DFT results

compound & space group & system & method & remark & computed band-gap energy [eV] & experiment \\
\hline
YbMn2Ge2 & I4/mmm, tetragonal & +1.6% biaxial strain in (001), no Poisson relaxation & r²SCAN & not the ground state; 4f levels left out & 0.0 & - \\
Ni2CuSn4 & R-3m, rhombohedral & - & r²SCAN & - & 0.0 & - \\
Ru2FeAl & Fm-3m, cubic & parallel spin alignment & GGA-PBEsol & - & 0.0 & - \\
Mg3WPd12 & P4/mmm, tetragonal & - & HSE06 & - & 0.0 & - \\
Zn2Sb2O7 & C2/m, monoclinic & -1.2% [001] uniaxial strain & GW (G₀W₀@HSE06) & - & 4.4 & - \\
trigonal BaSi2 & P-3m1, trigonal & - & LAK & - & 0.0 & BaSi2 (Pnma): band gap 1.24 eV (diffuse reflectance) \\
Zr3ReAl3Si2 & P-62m, hexagonal & +3% strain along the [0001] axis, no transverse cell relaxation & HSE06 & - & 0.0 & - \\
NaBaTeF & P4/nmm & - & LMBJ & - & 3.9 & - \\